Calculated properties

formula & symmetry & experiment & method & volume [Å³/atom] \\
\hline
Mg₅SiP₂ & C2/c & - & r2SCAN+rVV10 & 22 \\
LiAg₂VO₄ & Cmce & - & DFT-r2SCAN & 13 \\
Li₂Y₂FeS₅ & P2₁/m & - & DFT-r2SCAN & 20 \\
Hf₁₂W₃Ir₄₉ & Fm3̄m & - & DFT-r2SCAN & 15 \\
BaFe₄O₇ & C2/c & BaFe4O7 (P63/m): volume = 13.27 Å³/atom (diffraction) & r2SCAN+U & 16 \\
CuPtSe2 & P21/m & - & r2SCAN+rVV10 & 19 \\
Y₃BiO₆ & R3̄m & - & r2SCAN+rVV10 & 16 \\
Y₂PtSe₄ & P2₁/m & - & r2SCAN+rVV10 & 24 \\
LuTaRu4Sn2 & R-3m & - & DFT-r2SCAN & 16 \\
CuIn₂AsSe₂ & I4̄m2 & - & DFT-r2SCAN & 26 \\
Ba₄Tc₃O₁₂ & R3̄m & - & DFT-r2SCAN & 14 \\
Mn₂Si₃O₈ & P4̄ & - & DFT-r2SCAN & 14 \\
yttrium platinum bismuth (YPtBi) & F4̄3m & - & r2SCAN+rVV10 & 25 \\
CuGa₂VN₄ & Pm & - & DFT-r2SCAN & 12 \\
Al₂NbO₅ & P1̄ & - & DFT-r2SCAN & 11 \\
K₃LiGe₄ & Pnma & - & DFT-r2SCAN & 31 \\
Al(NO₃)₂F & P1̄ & - & r2SCAN+rVV10 & 11 \\
Ga₃AlO₃ & P1̄ & - & DFT-r2SCAN & 14 \\
K₂TiO₂Se & Cmcm & - & r2SCAN+rVV10 & 20 \\
Ni2CoMoO6 & Pna21 & - & r2SCAN+U & 11 \\
Ba₂NiGe₂P₅ & P1̄ & - & DFT-r2SCAN & 24 \\
LaNi₂Au₃Sb₄ & Pm & - & r2SCAN+rVV10 & 22 \\
Lu₂Sc₆CrN₉ & R3̄ & - & DFT-HSE06 & 12 \\
RbSmGaH7 & I4/mmm & - & DFT-r2SCAN & 17 \\
Cs2IF & P4/nmm & - & DFT-r2SCAN & 42 \\
BiGa2O5 & P21/c & - & r2SCAN+rVV10 & 11 \\
BaCdSnTe₄ & Ama2 & - & r2SCAN+rVV10 & 38 \\
V₂Cr₂C₃ & R3̄m & - & DFT-r2SCAN & 10 \\
Ga₂GeO₅ & Pnnm & - & DFT-r2SCAN & 12 \\
Ba₃MgO₄ & P4/nmm & - & r2SCAN+rVV10 & 18 \\
Ti2Ru2Si & C2/m & - & DFT-r2SCAN & 14 \\
Ge₂S₃F₂ & P2₁/c & - & DFT-r2SCAN & 23 \\